crystal & space group & functional & atomic volume [Å³ per atom] & expt. \\
\hline
tungsten nitride WN & P6$_3$mc & PBE & 10.1 & WN (P-6m2): volume 10.23 Å³/atom (diffraction) \\